{"compound": "CrHfSbO6", "space_group": "P21/c", "method": "r2SCAN+U", "free path beyond which half of the heat is carried at 300 K by the Boltzmann equation in r2SCAN+U [nm]": 116.2, "share of the heat-carrying phonons' scattering that is by four-phonon collisions at 300 K by the Boltzmann equation in r2SCAN+U [%]": 2.2}
{"compound": "C14 Laves phase Mg2Cu3Si", "system": "start: PBEsol", "method": "G0W0 from PBEsol", "lifetime of electrons at 2 eV by G0W0 from PBEsol [fs]": 14.3, "inelastic mean free path of electrons at 2 eV by G0W0 from PBEsol [nm]": 9.0, "lifetime of holes at 2 eV by G0W0 from PBEsol [fs]": 12.9, "inelastic mean free path of holes at 2 eV by G0W0 from PBEsol [nm]": 4.8, "inelastic mean free path of electrons at 5 eV by G0W0 from PBEsol [nm]": 2.1}
{"compound": "Nb3Ge2", "space_group": "P4/mbm", "method": "r²SCAN", "net moment [μB per atom]": 0.00}
{"compound": "Ca9Pd", "space_group": "P-3m1", "method": "r²SCAN", "net moment [μB per atom]": 0.07}
{"compound": "lead aluminate (PbAl2O4)", "space_group": "Ama2", "system": "temperature: 300", "method": "r²SCAN", "lattice thermal conductivity along c at 300 K by the Boltzmann equation in r2SCAN [W/(m K)]": 1.91}
{"compound": "ZrIBr", "space_group": "R3m", "system": "temperature: 900, bands: hse06, carriers: holes, doping: 19", "method": "AMSET without the carriers' screening of phonons (r2SCAN's bands fitted to HSE06's, with spin-orbit coupling)", "mobility of holes at 900 K by AMSET [cm²/(V s)]": 135, "mobility of holes at 900 K by AMSET along the second-best axis [cm²/(V s)]": 202, "share of polar phonons in the pure crystal's scattering of holes at 900 K [%]": 65, "rate at which polar phonons scatter holes in the pure crystal at 900 K [per ps]": 12.1, "mobility with 10¹⁹ holes per cm³ at 900 K by AMSET [cm²/(V s)]": 67, "conductivity with 10¹⁹ holes per cm³ at 900 K by AMSET [S/cm]": 108}
{"compound": "ScRuGe", "space_group": "P-62m", "method": "r²SCAN", "energy of formation [eV per atom]": -0.85}
{"compound": "CaNiSi2O6 clinopyroxene", "system": "temperature: 300", "method": "Boltzmann equation in the hybrid HSE06", "mean width of the phonons, as a share of their frequency, at 300 K by the Boltzmann equation in HSE06 [%]": 1.50, "share of the lattice thermal conductivity that is tunnelling between modes at 300 K by the Boltzmann equation in HSE06 [%]": 7.00}
{"compound": "KNiO2", "space_group": "Pbca", "method": "r2SCAN+U", "bulk modulus [GPa]": 63}
{"compound": "K2PbUO6", "space_group": "Fm-3m", "system": "temperature: 300", "method": "r²SCAN", "lattice thermal conductivity along c at 300 K by the Boltzmann equation in r2SCAN [W/(m K)]": 4.12}
{"compound": "Li2IrSi3", "space_group": "P6_3/mmc", "method": "r2SCAN+rVV10", "net moment [μB per atom]": 0.00}
{"compound": "YHfONS", "space_group": "P3m1", "method": "HSE06", "calculated least direct gap [eV]": 3.65}
{"compound": "LiZr2Rh2CuSn2", "space_group": "R3m", "method": "r2SCAN+rVV10", "net moment [μB per atom]": 0.00}
{"compound": "ordered BeSe0.5S0.5(112) surface", "space_group": "P-4m2", "method": "r2SCAN+rVV10", "surface energy [J/m²]": 0.76}
{"compound": "BiSbO3", "space_group": "R3c", "method": "HSE06", "calculated band gap with spin-orbit coupling [eV]": 3.33, "energy above competing phases [meV/atom]": 114}
{"compound": "CoGa4(11-26) surface", "space_group": "R-3m", "system": "spin polarization neglected", "method": "r²SCAN", "work function [eV]": 4.44}
{"compound": "LaPtSb", "space_group": "F-43m", "method": "r²SCAN", "shear modulus [GPa]": 28, "Young's modulus [GPa]": 75}
{"compound": "LaNi5Ge2", "space_group": "Immm", "method": "r²SCAN", "shear modulus [GPa]": 51, "Young's modulus [GPa]": 137}
{"compound": "beryllium monosulfide (BeS)", "space_group": "Imm2", "method": "r²SCAN", "bulk modulus [GPa]": 75, "experiment": "BeS (F-43m): bulk modulus 105 GPa"}
{"compound": "BaCo(SO4)2", "space_group": "R-3", "system": "double counting: following, kelvin: 600", "method": "PBEsol+DMFT at 600 K", "magnetic ions' share of the states at the poorer edge of the gap by DMFT, taken as 0 if there is no gap or a wide band sets it [%]": 91}
{"compound": "α-BIBO", "space_group": "C2", "method": "r2SCAN, harmonic", "lowest optical phonon at Γ (negative if imaginary) by r2SCAN [cm⁻¹]": 134, "highest phonon at Γ without the LO shift by r2SCAN [cm⁻¹]": 1476, "lowest phonon among the waves that double the cell (negative if imaginary) by r2SCAN [cm⁻¹]": 30, "most imaginary phonon (negative, or 0 if there is none) by r2SCAN [cm⁻¹]": 0, "top of the phonon spectrum by r2SCAN [cm⁻¹]": 1526, "mean phonon frequency by r2SCAN [cm⁻¹]": 604, "experiment": "highest zone-centre phonon 1484 cm⁻¹ (single crystal, 300 K, polarized infrared reflectivity)"}
{"compound": "CuGe3N4", "space_group": "Aea2", "method": "Meep, on r2SCAN+rVV10 with the gap of HSE06", "wire-grid extinction ratio at 193 nm [dB]": 34.3, "wire-grid transmittance at 193 nm [%]": 24}
{"compound": "Al2CS", "space_group": "I-42d", "method": "HSE06", "volume [Å³ per atom]": 15.2}
{"compound": "orthorhombic germanium(II) sulfide", "space_group": "Pnma", "method": "r2SCAN+rVV10", "shear modulus [GPa]": 33, "Young's modulus [GPa]": 77}
{"compound": "LuBiTi2O7", "space_group": "Ima2", "method": "r2SCAN+U", "density [g/cm³]": 7.31, "energy above competing phases [meV/atom]": 23}
{"compound": "Ra2BiO4", "space_group": "I4/mmm", "system": "(112) surface", "method": "r²SCAN", "work function [eV]": 2.38}
{"compound": "Li3(O2)F", "space_group": "R-3m", "method": "rev-vdW-DF2", "energy of formation [eV per atom]": -2.04}
{"compound": "Mg4AuGaSi(100) surface", "space_group": "P4/mmm", "method": "r²SCAN", "surface energy [J/m²]": 0.80}
{"compound": "LiGaN", "space_group": "P-3m1", "method": "r²SCAN", "bulk modulus [GPa]": 111}
{"compound": "β-rhenium(IV) oxide", "method": "r2SCAN+rVV10", "largest atomic moment [μB]": 0.32, "magnetisation [T]": 0.00, "lead of parallel spins over the best other order [meV per magnetic atom]": -23}
{"compound": "Zr7B10S2", "space_group": "P-3m1", "method": "r²SCAN", "net moment [μB per atom]": 0.00}
{"compound": "TiBeGe", "space_group": "P6_3/mmc", "method": "r²SCAN", "phonon-limited resistivity at 300 K along the best direction in r2SCAN [μΩ cm]": 16.44, "ratio of the highest to the lowest resistivity by direction in r2SCAN": 1.16, "phonon-limited resistivity at 77 K by Ziman's formula in r2SCAN [μΩ cm]": 1.68, "rise of the phonon-limited resistivity with temperature at 300 K [% per K]": 0.413, "Drude lifetime of the electrons at 300 K in r2SCAN [fs]": 33.8, "plasma energy in r2SCAN [eV]": 2.83}